{"formula": "CrRh₂Ni₅", "sg": "Pbam", "case": "neutral vacancy on the Ni sublattice (V(Ni)) (site 3 of 3), 32 atoms per supercell", "xc": "DFT-r2SCAN", "remark": "doubtful: the cells may be in different spin or electronic states, so their differences needn't come from the stated change", "net spin magnetisation per cell [μB]": 20.65}
{"formula": "CrRh₂Sn", "sg": "I4/mmm", "case": "neutral vacancy on the Sn sublattice (V(Sn)), 32 atoms per supercell", "xc": "DFT-r2SCAN", "spin polarisation near the Fermi level [%]": -0.92, "net spin magnetisation per cell [μB]": 0.114, "largest single-site spin moment (m_max) [μB]": 3.165}
{"formula": "CoO₈Cl₂", "case": "Se replacing Cl (Se(Cl)) in a sheet, substituted fraction x = 1/6", "xc": "DFT-r2SCAN", "a-axis lattice constant [Å]": 4.821, "distance between the outermost atomic planes [Å]": 6.551, "⟨d⟩ from the doped site to its 4 NNs [Å]": 1.655, "relative change in area per atom [%]": 0.845}
{"formula": "(101)-oriented Sr₂Pd surface", "sg": "I4/mcm", "case": "film thickness 10.1 Å", "xc": "TASK", "work function φ [eV]": 2.0}
{"formula": "Mg₂Al₃GaO₈", "sg": "R3̄m", "xc": "DFT (LDA)", "remark": "doubtful: it includes the strain energy of another functional's geometry", "mixing energy relative to MgAl₂O₄ and MgGa₂O₄ in the Fd3̄m structure [meV/atom]": 5.571}
{"formula": "ScInS₃", "sg": "Cmc2₁", "case": "sheet, thickness of 2 layers", "xc": "r2SCAN+rVV10", "conduction band minimum below the vacuum level [eV]": 4.4}
{"formula": "Hf6AgSb2", "sg": "P-62m", "case": "(10-10) surface, 13.3 Å film", "xc": "DFT-HSE06", "work function φ [eV]": 4.0}
{"formula": "TiIrZn2", "sg": "F-43m", "xc": "optB88-vdW", "DOS near E_F (about ±0.2 eV) [states/eV per atom]": 0.773, "mean Fermi speed [10⁵ m/s]": 3.162}
{"formula": "K₂MgC₂O₆", "sg": "R3̄m", "case": "B replacing C (B(C)), substituted fraction x = 1/8", "xc": "vdW-DF-C09", "net spin magnetisation per cell [μB]": 0.932, "largest single-site spin moment (m_max) [μB]": 0.226}
{"formula": "NbPd₂", "case": "(110) film, ca. 9 Å thick, outermost niobium exchanged for titanium", "xc": "DFT-PBEsol", "DOS near E_F (about ±0.2 eV) [states/eV per atom]": 0.732}
{"formula": "HfSnS₂Se₂", "sg": "P3̄m1", "case": "Bi replacing Sn (Bi(Sn)), substituted fraction x = 1/4", "xc": "r2SCAN+D3(BJ)", "energy of substitution [eV]": 1.3}
{"formula": "Ge₃SiC", "sg": "Cm", "case": "P replacing C (P(C)) (next to 3 Ge and 1 Si), substituted fraction x = 1/6", "xc": "GFN1-xTB (tight binding)", "DOS near E_F (about ±0.4 eV) [states/eV per atom]": 0.129}
{"formula": "BaAg₅Ga₂", "sg": "Immm", "xc": "BEEF-vdW", "DOS near E_F (about ±0.2 eV) [states/eV per atom]": 0.462}
{"formula": "Au2InAlTe4", "sg": "I-42m", "xc": "PET-OMat-S (machine-learned potential)", "mean atomic volume [Å³/atom]": 33}
{"formula": "Ba₂Rh₂Zn", "sg": "R3̄m", "xc": "DFT-r2SCAN", "DOS near E_F (about ±0.2 eV) [states/eV per atom]": 0.679}
{"formula": "Ti2Ru3Ni2Al3", "sg": "P4mm", "xc": "DFT-PBEsol", "remark": "without LO-TO splitting", "highest optical phonon frequency at Γ [cm-1]": 398}
{"formula": "Mg₁₁AuZn₂Ga₂", "sg": "P1", "case": "two widely spaced dopants", "xc": "DFT-HSE06", "remark": "doubtful: it includes the strain energy of another functional's geometry", "pair association energy (negative favors association) [eV]": -0.103}
{"formula": "La3NPBi", "sg": "P21/m", "case": "(110) surface, 7.7 Å film", "xc": "DFT-PBEsol", "conduction band minimum below the vacuum level [eV]": 3.0}
{"formula": "Ruddlesden-Popper Sr₂TiO₄", "sg": "I4/mmm", "xc": "rigid-ion Morse (force field)", "mean atomic volume [Å³/atom]": 14, "experimental value": "volume = 13.58 Å³/atom (diffraction)"}
{"formula": "(001)-oriented Ti₄NiAl₇ surface", "sg": "Immm", "case": "film thickness 12.0 Å", "xc": "PBEsol+DMFT", "calculated bandgap [eV]": 0.0}
{"formula": "NaLiBa₂Nb₄O₁₂", "sg": "I4/mmm", "xc": "vdW-DF-C09", "remark": "doubtful: it includes the strain energy of another functional's geometry", "mixing energy relative to NaBaNb₂O₆ and LiBaNb₂O₆ in the P4/mmm structure [meV/atom]": -0.356}
{"formula": "(001)-oriented GaAl₂PAs₂ surface", "sg": "Immm", "case": "film thickness 11.3 Å", "xc": "DFT-r2SCAN", "DOS near E_F (about ±0.2 eV) [states/eV per atom]": 0.238}
{"formula": "CaZrIr₄Si₄", "sg": "P4/mmm", "case": "Al replacing Si (Al(Si)) (site 2 of 2), substituted fraction x = 1/16", "xc": "r2SCAN+SOC", "DOS near E_F (about ±0.4 eV) [states/eV per atom]": 0.309}
{"formula": "(101)-oriented Ta₄NbW surface", "sg": "P4/mmm", "case": "film thickness 9.3 Å", "xc": "DFT-r2SCAN", "surface energy σ [J/m^2]": 3.0}
{"formula": "Al4Hf2ZrC6", "sg": "R3m", "case": "neutral C vacancy (site 1 of 6), 52-atom cell, from the pure elements", "xc": "DFT-HSE06", "remark": "doubtful: it includes the strain energy of another functional's geometry", "formation energy E_f [eV]": 1.7}
{"formula": "BaPtO₃", "sg": "C2/m", "xc": "MACE-MPA-0+D3(BJ) (machine-learned potential)", "incompressibility [GPa]": 80}
{"formula": "(100)-oriented SrScP surface", "sg": "P4/nmm", "case": "film thickness 16.6 Å", "xc": "r2SCAN+SOC", "surface energy σ [J/m^2]": 0.8}
{"formula": "(101̄0)-oriented Ru₂CoAl₃ surface", "sg": "P3̄m1", "case": "film thickness 10.8 Å", "xc": "DFT-PBEsol", "DOS near E_F (about ±0.2 eV) [states/eV per atom]": 0.851}
{"formula": "Ru₂CuAl", "sg": "P4/mmm", "xc": "WC", "DOS near E_F (about ±0.4 eV) [states/eV per atom]": 0.906}
{"formula": "CdGeN₂", "case": "(010) film, ca. 14 Å thick, in the ordered crystal's own setting", "xc": "HISS", "calculated bandgap [eV]": 2.9}
{"formula": "VTeSe₄", "sg": "C2/m", "case": "sheet, thickness of 2 layers", "xc": "HSEsol", "remark": "doubtful", "conduction band minimum below the vacuum level [eV]": 5.5}
{"formula": "CaPt2AlSi", "sg": "P4/nmm", "xc": "SOGGA", "DOS near E_F (about ±0.4 eV) [states/eV per atom]": 0.541}